Computed values

| formula | space group | system | functional | remark | result | measured |
|---|---|---|---|---|---|---|
| In1 La2 Sb1 Te6 | Cm, No. 8 | - | rVV10 | without LO-TO splitting | highest phonon wavenumber at q = 0 (without LO–TO splitting) 160 1/cm | - |
| AuSn | Pnma | - | DFT (r2SCAN) | without LO-TO splitting | highest phonon wavenumber at q = 0 (without LO–TO splitting) 144 1/cm | - |
| Sc-Au-Cu compound ScAuCu | Cmcm, No. 63 | - | DFT (r2SCAN) | - | E<sub>f</sub> -0.6 eV/atom | - |
| Ti-Ni compound TiNi<sub>2</sub> | Cmcm, No. 63 | +2% uniaxial strain along [010] | WC | doubtful: the average over energy may be far from the value at the Fermi level itself, and can even change the other way | DOS within ~0.2 eV of E<sub>F</sub> 0.899 states/eV per atom | - |
| Nb<sub>2</sub>AlN (niobium aluminum nitride) | R-3m, No. 166 | - | DFT (r2SCAN) | - | volume 14 Å3/atom | - |
| Ta-Nb-Pt-Al compound TaNb<sub>2</sub>Pt<sub>3</sub>Al<sub>6</sub> | Cmmm, No. 65 | - | HISS | - | volume 15 Å3/atom | - |
| HfPt2S2Se4 | Cm | - | HSE06+D3(BJ) | - | theoretical energy band gap 1.2 eV | - |
| vanadium digermanide | I4/mmm, No. 139 | +1.8% shear strain between [001] and [110] | DFT-PBEsol | - | DOS within ~0.2 eV of E<sub>F</sub> 0.426 states/eV per atom; Fermi-surface average of v<sub>F</sub> 4.839 10⁵ m/s; total energy per atom referenced to zero strain 2.251 meV per atom; shear stress 2.786 GPa | - |
| C2 Ge1 Ti4 Zn1 | P-6m2, No. 187 | - | DFT-PBEsol | - | E<sub>f</sub> -0.8 eV/atom | - |
| InGa<sub>2</sub>AlP<sub>4</sub> (indium gallium aluminum phosphide) | P3m1, No. 156 | - | DFT (r2SCAN) | - | volume 22 Å3/atom | - |
| Ga4Al2BP7 | R3m | - | DFT (LDA) | doubtful: it includes the strain energy of another functional's geometry | E<sub>f</sub> -0.4 eV/atom | - |
| BS | P-3m1 | - | PBEsol+D3(BJ) | - | theoretical energy band gap 1.8 eV | BS (rhombohedral (r-BS), R-3m): optical gap = 3.1 eV (powder, absorption onset at 400 nm, p-type, UV-vis absorption) |
| B1 zirconium carbide | - | - | hybrid DFT (HSE06) | - | theoretical energy band gap 0.0 eV | - |
| Hf-Au-Al compound HfAu<sub>5</sub>Al | P4/mmm, No. 123 | on the lattice of HfPt5Al | DFT (r2SCAN) | - | average nearest-neighbor distance 2.589 Å; mean first-shell distance ⟨R⟩ for the Au site 2.803 Å | - |
| Mg-Pd-Ni compound Mg<sub>2</sub>PdNi | P4/mmm, No. 123 | - | DFT (r2SCAN) | - | volume 15 Å3/atom | - |
| HfZrO4 | Cmmm | +1.5% biaxial strain in the (100) plane | DFT (r2SCAN) | - | lowest Γ-point phonon frequency excluding acoustic modes (imaginary reported as negative) 105.5 1/cm; lattice thermal conductivity (κ<sub>xx</sub> + κ<sub>yy</sub> + κ<sub>zz</sub>)/3 at room temperature 14.21 W/m·K; directionally averaged lattice thermal conductivity at room temperature without isotope scattering 14.31 W/m·K | - |
| KH<sub>3</sub>N<sub>3</sub>C<sub>3</sub>O<sub>3</sub>Cl | R3m, No. 160 | - | MACE-MPA-0 (machine-learned potential) | without LO-TO splitting | highest phonon wavenumber at q = 0 (without LO–TO splitting) 3182 1/cm | - |
| Cs<sub>2</sub>SrZnBr<sub>6</sub> (cesium strontium zinc bromide) | Fm-3m, No. 225 | - | GW (G₀W₀@HSE06) | - | theoretical minimum direct band gap 5.675 eV | - |
| N1 Sc3 Si1 | P4/mbm, No. 127 | - | DFT (r2SCAN) | - | lattice constant a 6.085 Å; c lattice constant 4.398 Å; D<sub>calc</sub> 3.609 g/cm^3; average nearest-neighbor distance 2.316 Å | - |
| Ru-Pt-Ga compound RuPtGa<sub>2</sub> | P4/mmm, No. 123 | - | DFT-PBEsol | - | E<sub>f</sub> -0.5 eV/atom | - |
| Pt1 S1 Se2 Te1 Zr1 | Cm, No. 8 | - | DFT-PBEsol | - | DOS within ~0.4 eV of E<sub>F</sub> 0.208 states/eV per atom | - |
| cupric oxide | Pnma, No. 62 | - | DFT (LDA) | - | DOS within ~0.4 eV of E<sub>F</sub> 0.575 states/eV per atom; Γ-point frequency of the computational cell's topmost phonon branch 565.6 1/cm | - |
| TiV<sub>2</sub>MoO<sub>6</sub> (titanium vanadium molybdenum oxide) | R3, No. 146 | - | DFT-PBEsol | - | shear modulus (VRH average) 60.81 GPa; Young's modulus (Voigt–Reuss–Hill average) 167.2 GPa; C<sub>11</sub> 257.3 GPa; C<sub>12</sub> 171.6 GPa; C<sub>13</sub> 204.7 GPa; C<sub>33</sub> 396.0 GPa | - |
| C5 Hf1 Si2 W2 | R3m, No. 160 | - | DFT-PBEsol | doubtful: the average over energy may be far from the value at the Fermi level itself, and can even change the other way | DOS within ~0.2 eV of E<sub>F</sub> 0.337 states/eV per atom | - |
| Ca4MgTe4S | Immm | - | hybrid DFT (HSE06) | - | average bond length from Te to its 6 closest atoms 3.127 Å | - |
| BaCaIr2N2 | P-4m2 | - | HISS | - | DOS within ~0.2 eV of E<sub>F</sub> 0.233 states/eV per atom | - |
| B5 N4 Sb1 | I-4, No. 82 | - | PET-OMAD-S (machine-learned potential) | - | C<sub>44</sub> 269.7 GPa; VRH Poisson's ratio 0.128; Vickers hardness (empirical model) 32.61 GPa; polycrystalline longitudinal sound velocity 10.16 km s⁻¹; transverse sound velocity v<sub>t</sub> of the polycrystalline aggregate 6.640 km s⁻¹; Debye temperature Θ<sub>D</sub> from the average sound velocity 1090 K | - |
| ordered Hf<sub>0.5</sub>Zr<sub>1.5</sub>Pt | P4mm, No. 99 | - | DFT-PBEsol | - | theoretical energy band gap 0.0 eV | - |
| Ti-Fe-Zn-Cd compound Ti<sub>8</sub>Fe<sub>2</sub>ZnCd | I4/mmm, No. 139 | +1.5% uniaxial strain along [001] | DFT (r2SCAN) | - | volume 16 Å3/atom | - |
| LuPd2Sn | Fm-3m | - | DFT-PBEsol | - | resistivity ρ at 300 K 43 micro-ohm cm | resistivity = 64.4 μΩ cm (polycrystal, 300 K, ac van der Pauw four-probe) |
| ordered GaP<sub>0.8</sub>Sb<sub>0.2</sub> | R3m, No. 160 | - | hybrid DFT (HSE06) | - | theoretical energy band gap 0.6 eV | - |
| At4 Au1 In1 | I-4, No. 82 | - | MGGAC | - | average electron effective mass 0.28 mₑ | - |